DFT results

K6NBr3 [Fm-3m, no. 225]
functional: PBEsol+D3
energy of formation: -1.1 eV/atom

Pt3RuSiGe3 [Pm, no. 6]
functional: r2SCAN
density of states within about 0.2 eV of the Fermi level: 0.185 states/eV per atom

NaLaHf2Se6 [Amm2, no. 38]
functional: PBE
energy of formation: -1.3 eV/atom

VTaC2 [I41/amd, no. 141]
functional: AM05
density of states within about 0.2 eV of the Fermi level: 0.487 states/eV per atom

LiC [Fm-3m]
functional: PET-OMat-S (machine-learned potential)
volume: 10 Å³/atom
experimental value: LiC (Immm): volume = 11.99 Å³/atom (diffraction)

SnZrSe3Te [P21/m]
functional: MS2
density of states within about 0.4 eV of the Fermi level: 0.234 states/eV per atom

Hf2ZrMoN4 [Pmm2, no. 25]
functional: PBEsol
remark: doubtful: it includes the strain energy of another functional's geometry
energy of formation: -1.6 eV/atom

Li2TaNbO6 [R3, no. 146]
functional: GW (G₀W₀@PBE)
theoretical band gap: 5.0 eV

B1 NaI, at 1.5 GPa
functional: PW91
theoretical band gap: 3.8 eV
experimental value: NaI (Fm-3m) at ambient pressure: band gap = 5.86 eV

Mg2Cd2SeTe3 [Amm2, no. 38]
functional: r2SCAN
hole mass (harmonic mean over directions): 0.341 m_e

Fe7CoPdNi5 [P4mm, no. 99], -1.5% biaxial strain in the (001) plane
functional: WC
density of states within about 0.4 eV of the Fermi level: 0.951 states/eV per atom
spin polarisation near the Fermi level: -16.46 %
largest spin moment on one atom: 2.615 μB

ZnSnCl6, two-dimensional crystal
functional: r2SCAN
remark: doubtful
hole mass (harmonic mean over directions): 2.791 m_e